DFT results

crystal	space group	case	measured	functional	remark	result
Cu3CdTi4O12 (copper cadmium titanium oxide)	Im-3, cubic	-	-	r2SCAN0	in its own antiferromagnetic order	magnetic moment per atom 0.0 μB per atom
InNbO4	P2/c	-	a = 4.843, b = 5.771, c = 5.149 Å (powder X-ray diffraction at ambient conditions, on the paper's own axes)	rVV10	-	cell parameter a 4.905 Å; b lattice parameter 5.886 Å; unit cell dimension c 5.226 Å; angle β between lattice vectors a and c 91.01 °
Na2CdGe2S6	Cc	-	-	HSE06	-	calculated min. direct gap 3.48 eV
karrooite (MgTi2O5)	Cmcm	-	a = 3.739, b = 9.719, c = 10.016 Å (powder XRD, on the paper's own axes)	HSE06	-	cell parameter a 3.714 Å; b lattice parameter 9.698 Å; unit cell dimension c 10.007 Å
brucite MgO2H2	P-3m1, trigonal	-	volume 8.15 Å³/atom (diffraction)	revTPSS	-	cell volume per atom 8 Å^3/atom
pyrophanite (TiMnO3)	R-3, rhombohedral	-	volume 10.89 Å³/atom (diffraction)	PBE	-	cell volume per atom 11 Å^3/atom
BaMgF4	Cmc21	-	a = 4.126, b = 14.518, c = 5.821 Å (orthorhombic BaZnF4 type, single crystal, Cmc21 setting, single-crystal diffraction data from literature, on the paper's own axes)	B3LYP	-	cell parameter a 4.139 Å; b lattice parameter 14.845 Å; unit cell dimension c 5.902 Å
diamond-cubic Ge	-	-	C44 67 GPa (cubic, single crystal, 298 K, adiabatic)	r2SCANh	-	second-order elastic constant C33 132 GPa; second-order elastic constant C44 71.1 GPa; second-order elastic constant C66 71.1 GPa
YPtSb (yttrium platinum antimonide)	F-43m, cubic	r²SCAN-relaxed geometry	band gap 0.16 eV (high-temperature resistivity)	HSE06	-	calculated min. direct gap 0.79 eV
ZnSeO3	Pbca, orthorhombic	-	volume 13.40 Å³/atom (diffraction)	revTPSS	-	cell volume per atom 14 Å^3/atom
spinel Cr2ZnO4	-	using the r2SCAN+U-optimized structure	-	PBEsol with its own U and V	-	site-resolved spin magnetic moment of Cr 2.49 Bohr magnetons
hexagonal WC	P-6m2	-	formation enthalpy -41 kJ/mol (simple hexagonal metal sublattice, 298 K)	r2SCAN+rVV10	-	enthalpy of formation -0.2 eV/atom
Ba4B11O20F	Cmc21, orthorhombic	-	-	HSEsol	-	calculated min. direct gap 6.70 eV
orthorhombic SiS2	-	-	formation enthalpy -250 kJ/mol (298 K, thermochemical tables)	BEEF-vdW	-	enthalpy of formation -0.7 eV/atom
AuGa2 intermetallic	Fm-3m, cubic	-	a = 6.07 Å (fluorite type (C1))	LDA	-	cell parameter a 6.021 Å
1T-NiTe2	P-3m1	-	-	r2SCAN+rVV10	-	atomisation energy per atom 3.55 eV/atom
CoPt3 intermetallic	Pm-3m, cubic	-	saturation moment per atom 0.61 μB	AM05	-	magnetic moment per atom 0.7 μB per atom
Zr2Co intermetallic	I4/mcm, tetragonal	-	formation enthalpy -79.19 kJ/mol (298 K, direct synthesis calorimetry)	B3LYP	-	enthalpy of formation -0.2 eV/atom
C-type Lu2O3	-	-	shear modulus 69.31 GPa (Mn2O3 type, polycrystal, 293 K, 96% dense, resonance), Young's modulus 204 GPa, Poisson's ratio 0.287 (Mn2O3 type, polycrystal, 293 K, 96% dense, resonance)	vdW-DF3-opt2	-	effective isotropic shear modulus μ 70.7 GPa; isotropic modulus of elasticity E 185 GPa; polycrystalline Poisson's ratio ν 0.304; second-order elastic constant C11 237 GPa; second-order elastic constant C12 118 GPa; second-order elastic constant C13 118 GPa
cubic SnCs2Br6	-	using the r2SCAN-rVV10 relaxed structure	-	HSE06 with spin-orbit coupling	-	calculated energy band gap 2.2 eV
NaInTe2O6	Pbca, orthorhombic	-	-	vdW-DF2	-	enthalpy of formation -1.5 eV/atom
β-PbF2	-	-	shear modulus 22.43 GPa (fluorite, single crystal, 298 K, Hill average of single-crystal constants, resonance), Young's modulus 60.6 GPa (β), Poisson's ratio 0.33 (β), C11 88.8 GPa (fluorite, single crystal), C12 47.2 GPa (fluorite, single crystal)	optB86b-vdW	-	effective isotropic shear modulus μ 22.7 GPa; isotropic modulus of elasticity E 61.7 GPa; polycrystalline Poisson's ratio ν 0.359; second-order elastic constant C11 107 GPa; second-order elastic constant C12 55.8 GPa; second-order elastic constant C13 55.8 GPa
La3S4 (lanthanum sulfide)	I-43d, cubic	-	-	PBEsol	-	magnetic moment per atom 0.0 μB per atom
RhGa3	P42/mnm	-	formation enthalpy -179 kJ/mol (by direct synthesis calorimetry)	PBE	-	enthalpy of formation -0.4 eV/atom